FeNi₂O₃ (No. 164) / PBEsol (remark: not the ground state) / mean atomic volume: 9 Å^3/atom
3C-GaP / PBEsol+D3(BJ) / mean atomic volume: 20 Å^3/atom [observed: volume = 20.24 Å³/atom (diffraction)]
hcp Co, (0001) plane strained biaxially by +2% / MEAM (force field) / mean atomic volume: 11 Å^3/atom [observed: unstrained Co (P63/mmc): volume = 11.07 Å³/atom (diffraction)]
BaMnSb₂ (No. 139), at p = 2 GPa / PBEsol / mean atomic volume: 28 Å^3/atom [observed: BaMnSb2 (I4/mmm) at ambient pressure: volume = 31.22 Å³/atom (diffraction)]
LiCaAgAl (No. 216), at p = 5 GPa / PBEsol / mean atomic volume: 18 Å^3/atom
Bh-ordered CoPt / PBEsol / mean atomic volume: 13 Å^3/atom [observed: CoPt (P4/mmm): volume = 13.34 Å³/atom (diffraction)]
GdFe2Ni6Si3 (C2/c) / PBE+U / mean atomic volume: 13 Å^3/atom
Ag5InSnSb (Pmm2), -1.5% biaxial strain in the (001) plane / PBEsol / mean atomic volume: 19 Å^3/atom
Y₂Sc₃N₅ (No. 166), (0001) plane strained biaxially by -3% / PBE / mean atomic volume: 12 Å^3/atom
CoCu₅ (No. 123) / EAM (force field) / mean atomic volume: 12 Å^3/atom
BaCuSb (No. 194), at p = 1 GPa / r2SCAN / mean atomic volume: 29 Å^3/atom
Na2NiTiO4 (P2/m), +0.75% biaxial strain in the (100) plane / PBE / mean atomic volume: 11 Å^3/atom